DFT results

| Formula | Symmetry | System | experimental value | Functional | Result |
|---|---|---|---|---|---|
| Co2RhAl3 | P-3m1 | - | - | GGA-PBE | density 6.790 g/cm^3; average nearest-neighbor distance 2.481 Å; lattice constant a 4.107 Å; c 5.052 Å; average bond length from Co to its 8 closest atoms 2.511 Å; average bond length from Rh to its 8 closest atoms 2.534 Å |
| Ta2NbVO10 | Pm | - | - | PET-OMat-S (machine-learned potential) | maximum phonon frequency at Γ (simulation cell) 856.8 cm^-1 |
| Ga5AlP3As3 | Pm | neutral F_i, supercell size: 24 atoms, reference: pure elements | - | PET-MAD-S 1.6 (machine-learned potential) | defect formation energy -2.40 eV |
| KNaI2 | R-3m | Cl_I, 1 out of 14 | - | DFT-LDA | calculated largest eigenvalue gap in the neighborhood of the Fermi level 3.499 eV; calculated E_gap (HOMO-LUMO) 3.499 eV |
| NaYAsBr (11-20) surface | R3m | 4.1 Å thick | - | HSE06@PBE | calculated direct gap E_g,dir 2.217 eV |
| Ge5Si | P6_3mc | neutral Ge_Si, supercell size: 48 atoms | - | GGA-PBEsol | calculated E_gap (HOMO-LUMO) 0.000 eV |
| GeSi3O8 | C2 | neutral Si_i, supercell size: 24 atoms, reference: pure elements | - | SevenNet-0 (machine-learned potential) | defect formation energy 1.67 eV |
| scheelite lanthanum orthoniobate | - | - | LaNbO4 (C2/c): volume 13.85 Å³/atom (diffraction) | GGA-PBE | cell volume per atom 14.5 Å³ per atom |